Computed values

Ir-Ag compound IrAg₃ in Pmm2 by DFT-r2SCAN → total magnetic moment per atom 0.19 μB/atom
strontium iridium nickel oxide (Sr₂IrNiO₆) in I4/m, at 8 GPa by optB88-vdW → total magnetic moment per atom 0.48 μB/atom
tungsten vanadium oxide (WVO₄) in P2₁/c, magnetic ordering: ferromagnetic by DFT-r2SCAN → total magnetic moment per atom 0.48 μB/atom
Ba3Ni4Si16 in I4/mmm by DFT-PBE → total magnetic moment per atom 0.00 μB/atom
zinc chromium oxide (ZnCr₂O₄) in Fd3̄m, magnetic ordering: ferromagnetic by DFT-PBEsol → total magnetic moment per atom 0.86 μB/atom
Sr3VO4F in I4/mcm by DFT-r2SCAN → total magnetic moment per atom 0.22 μB/atom
zirconium vanadium platinum silicide (ZrVPt₂Si₂) in Pmn2₁, antiferromagnetic order between adjacent (001) planes by DFT-PBE → total magnetic moment per atom 0.00 μB/atom
T′-Nd2CuO4 in I4/mmm, +5.4% shear strain between [100] and [001] by DFT-PBE → total magnetic moment per atom 0.81 μB/atom
Fe-Pt-Pd compound FePtPd₂ in F4̄3m by DFT-PBE → total magnetic moment per atom 0.99 μB/atom
K-Co-Mg compound KCo₂Mg₉ in P6/mmm by DFT (LDA) → total magnetic moment per atom 0.00 μB/atom
NiO in R-3m, +3% biaxial strain in the (0001) plane, other dimensions held by DFT-PBE → total magnetic moment per atom 0.00 μB/atom
samarium sulfide (SmS) in Fm3̄m, -2% [110] uniaxial strain by DFT-PBEsol → total magnetic moment per atom 2.92 μB/atom
Fe-Pt compound FePt in Pm3̄m by DFT-r2SCAN (remark: not the ground state) → total magnetic moment per atom 1.82 μB/atom; vs experiment: FePt (P4/mmm): saturation moment per atom = 1.7 μB (magnetization)
Co-Cu compound Co₃Cu in P3̄m1 by SCAN → total magnetic moment per atom 1.31 μB/atom
lithium ruthenium nickel oxide (Li₃RuNi₃O₈) in R3̄m by r2SCAN+rVV10 → total magnetic moment per atom 0.29 μB/atom
FeNi₂TeO₆ in R3 by DFT-PBE (remark: not the ground state) → total magnetic moment per atom 0.81 μB/atom